Compound  Symmetry  System  lab value  Functional  Remark  Result
KLaTi2O6  P4/mmm  -  -  GGA-PBEsol  -  unit cell dimension a 5.521 angstrom; c-axis length 3.873 angstrom; ρ_calc 5.201 g/cm3; ⟨dNN⟩ 2.100 angstrom
ScPb2SbO6  P4/mmm  at a pressure of 4 GPa  -  GGA-PBE  -  unit cell dimension a 5.733 angstrom; c-axis length 4.083 angstrom; ρ_calc 8.378 g/cm3; ⟨dNN⟩ 2.164 angstrom
Y2O2Se  P-3m1  -  -  LAK  -  electron band mass 0.67 m_0
Al2PSb  R3m  -1.5% biaxial strain in the (10-10) plane, other dimensions held  -  PET-OMAD-S (machine-learned potential)  -  lowest zone-center optical phonon frequency (negative if imaginary) 63.57 cm⁻¹
MoWP2Cl2  P-6m2  -  -  PBE+D3(BJ)  -  V/N 17.0 Å3/atom
PbSb  P4/mmm  -  -  GGA-PBE  -  mean density of states in a window of roughly ±0.2 eV centred on EF 0.654 states/eV per atom
SrScCu10  P6/mmm  +3% uniaxial deformation along [0001]  -  PET-OMat-S (machine-learned potential)  -  E_strained − E_unstrained 5.147 meV atom⁻¹; σ_uniaxial (tensile > 0) 3.705 GPa
orthorhombic tridymite (SiO2)  C222_1  -  volume 15.08 Å³/atom (diffraction)  GGA-PBE  -  V/N 15.7 Å3/atom
TiO2  Pa-3  on the lattice of SnO2  unstrained TiO2 (phase not stated): Poisson's ratio 0.27, longitudinal speed of sound 9.15 km/s (298 K); unstrained TiO2 (rutile, P42/mnm): transverse speed of sound 5.14 km/s (polycrystal), Debye temperature 760 K  GGA-PBEsol  -  ν (Hill average) 0.292; vL (polycrystal) 7.062 km/s; polycrystalline shear wave velocity 3.828 km/s; Debye temperature ΘD from the average sound velocity 569.0 K
Li2TaOsO6  R3  -  -  revPBE  -  DOS(EF) 0.352 states/eV per atom; spin polarisation of the electronic states near the Fermi level 51.89 %; maximum local spin moment 1.408 μ_B
GaAl3N4  Cm  +2.4% biaxial strain in the (001) plane, other dimensions held  -  GGA-PBEsol  -  E_strained − E_unstrained 16.95 meV atom⁻¹; half-trace of the in-plane stress tensor (compression negative) 10.25 GPa
La2FeHfS6  Fm-3m  -  -  PW91  doubtful: it includes the strain energy of another functional's geometry  ΔEf -1.43 eV per atom
HfZr2TiO8  C222  +1.6% uniaxial strain along [001]  -  PET-OMat-S (machine-learned potential)  -  lowest zone-center optical phonon frequency (negative if imaginary) 98.45 cm⁻¹
Bi4Ti3O12  I4/mmm  initial structure: Fmmm  Bi4Ti3O12 (phase not stated): band gap 3.1 eV  HSE  -  calculated VBM–CBM gap 2.67 eV
Ag3Cu3Sn2  Pm  -  -  revPBE  doubtful: it includes the strain energy of another functional's geometry  ΔEf 0.12 eV per atom
TaNb2C3  P-6m2  -  -  GGA-PBE  -  mean density of states in a window of roughly ±0.2 eV centred on EF 0.838 states/eV per atom; Hill shear modulus 112.1 GPa; Young's modulus E in the Hill approximation 296.3 GPa; C11 475.4 GPa; C12 168.6 GPa; C13 131.3 GPa